DFT results

B2 ErAu by DFT-r2SCAN => a 3.537 angstrom [experiment: a = 3.527 Å (diffraction)]
Pt5Se4 [P21/c] by revTPSS => a 6.571 angstrom, cell parameter along the b axis 4.631 angstrom, unit-cell parameter c 11.168 angstrom, lattice angle β 101.23 ° [experiment: a = 6.577, b = 4.61, c = 11.122 Å (X-ray diffraction, on the paper's own axes)]
bcc elemental lithium by vdW-DF2 => a 3.393 angstrom [experiment: a = 3.51 Å (bcc, higher-temperature allotrope)]
skutterudite CoAs3 [Im-3] by DFT-PBE => a 8.270 angstrom [experiment: a = 8.189 Å (skutterudite, X-ray diffraction)]
CePt2 [Fd-3m] by r2SCANh => a 7.761 angstrom [experiment: a = 7.73 Å (MgCu2 type (C15), X-ray diffraction)]
orthorhombic barium nickel tetrafluoride [Cmc21] by DFT (LDA) => a 4.069 angstrom, cell parameter along the b axis 13.938 angstrom, unit-cell parameter c 5.634 angstrom [experiment: a = 4.159, b = 14.492, c = 5.808 Å (296 K, diffraction, on the paper's own axes)]
arcanite (dipotassium sulfate) by BEEF-vdW => a 7.661 angstrom, cell parameter along the b axis 5.907 angstrom, unit-cell parameter c 10.321 angstrom [experiment: a = 7.422, b = 5.723, c = 9.998 Å (15 K, diffraction, on the paper's own axes)]
orthorhombic YAu3 [Pmmn] by revPBE => a 5.085 angstrom, cell parameter along the b axis 6.288 angstrom, unit-cell parameter c 5.178 angstrom
NbIr [P4/mmm] by HSE06+D3 => a 2.809 angstrom, unit-cell parameter c 3.815 angstrom [experiment: a = 2.848, c = 3.863 Å (diffraction)]
ScAg2 [I4/mmm] by vdW-DF3-opt2 => a 3.528 angstrom, unit-cell parameter c 8.860 angstrom [experiment: a = 3.519, c = 8.992 Å (MoSi2 type)]
monoclinic copper diphosphide [P21/c] by OFR2 => a 5.755 angstrom, cell parameter along the b axis 4.788 angstrom, unit-cell parameter c 7.477 angstrom, lattice angle β 112.58 ° [experiment: a = 5.8, b = 4.806, c = 7.526 Å (X-ray diffraction, on the paper's own axes)]
benitoite-type BaTiSi3O9 by B3LYP => a 6.702 angstrom, unit-cell parameter c 9.836 angstrom [experiment: a = 6.641, c = 9.759 Å (diffraction)]
yellow-phase caesium tin iodide by PBE+D3 => a 10.439 angstrom, cell parameter along the b axis 4.708 angstrom, unit-cell parameter c 17.711 angstrom [experiment: a = 10.35, b = 4.763, c = 17.684 Å (300 K, diffraction, on the paper's own axes)]
spinel ZnCr2S4 [Fd-3m] by r2SCAN+D4 => a 9.961 angstrom [experiment: a = 9.94 Å (H1_1 (spinel type), diffraction)]
orthorhombic BaEu2ZnO5 [Pnma] by revPBE+D3 => a 12.529 angstrom, cell parameter along the b axis 5.788 angstrom, unit-cell parameter c 7.220 angstrom [experiment: a = 7.179, b = 12.536, c = 5.791 Å (orthorhombic green phase (BaY2CuO5 type), (Pbnm setting, x-ray powder Rietveld refinement, on the paper's own axes)]
triclinic dipotassium tetraborate [P-1] by vdW-DF3-opt2 => a 6.485 angstrom, cell parameter along the b axis 9.539 angstrom, unit-cell parameter c 10.393 angstrom, interaxial angle alpha 89.45 °, lattice angle β 77.20 °, interaxial angle gamma 78.69 °
rhombohedral cesium trichlorogermanate [R3m] by SCAN => a 7.623 angstrom, unit-cell parameter c 9.414 angstrom
trigonal CaZn2N2 [P-3m1] by DFT-r2SCAN => a 3.445 angstrom, unit-cell parameter c 5.976 angstrom [experiment: a = 3.464, c = 6.01 Å (powder X-ray diffraction)]
A15 triniobium aluminide by HSEsol => a 5.128 angstrom [experiment: a = 5.186 Å (Cr3Si type, annealed)]
tetragonal CeCoIn5 [P4/mmm] by vdW-DF-cx => a 4.566 angstrom, unit-cell parameter c 7.453 angstrom [experiment: a = 4.613, c = 7.551 Å (time-of-flight neutron powder diffraction)]
C [Fd-3m] by DFT-HSE06 => a 3.545 angstrom [experiment: a = 3.567 Å (diamond, 300 K)]
β-pyrochlore RbOs2O6 by PBE+D3 => a 10.163 angstrom [experiment: a = 10.108 Å (2 K, diffraction)]
monoclinic CsInTe2 [C2/c] by optB88-vdW => a 12.461 angstrom, cell parameter along the b axis 12.461 angstrom, unit-cell parameter c 18.278 angstrom, lattice angle β 99.74 °
tetragonal copper aluminium ditelluride [I-42d] by BEEF-vdW => a 6.149 angstrom, unit-cell parameter c 12.148 angstrom [experiment: a = 5.976, c = 11.8 Å (chalcopyrite, 298 K)]